Computed values

formula, space group, case, functional, remark, result, observed
trigonal Co2NCl, "P3m1, no. 156", -, DFT-PBEsol, doubtful, unit-cell parameter c 5.853 angstrom, -
tetragonal NbP, "I41md, no. 109", biaxially strained by +0.75% in the (100) plane, DFT-PBEsol, -, unit-cell parameter c 11.37 angstrom; density 6.561 g/cm³; mean nearest-neighbour distance 2.526 angstrom; minimum distance from Nb to its nearest neighbors 2.522 angstrom; longest Nb bond length in the first coordination shell 2.530 angstrom; out-of-plane strain normal to (100) -0.619 %, "unstrained NbP (β, I41md): a = 3.34, c = 11.408 Å, density 6.48 g/cm³"
rhombohedral ordered Zn0.5Hg0.5Se0.5Te0.5, "R3m, no. 160", biaxially strained by -3% in the (10-10) plane, DFT-PBEsol, -, unit-cell parameter c 20.70 angstrom; density 7.118 g/cm³; mean nearest-neighbour distance 2.559 angstrom; minimum distance from Zn to its nearest neighbors 2.520 angstrom; longest Zn bond length in the first coordination shell 2.597 angstrom; out-of-plane strain normal to (10-10) 3.352 %, -
tetragonal Ba2HfS4, "I4/mmm, no. 139", biaxially strained by -1.5% in the (100) plane, DFT-PBE, -, unit-cell parameter c 15.55 angstrom; density 5.081 g/cm³; mean nearest-neighbour distance 2.647 angstrom; longest Ba bond length in the first coordination shell 3.513 angstrom; out-of-plane strain normal to (100) 0.704 %, "unstrained Ba2HfS4 (I4/mmm): a = 4.834, c = 15.842 Å (powder X-ray diffraction)"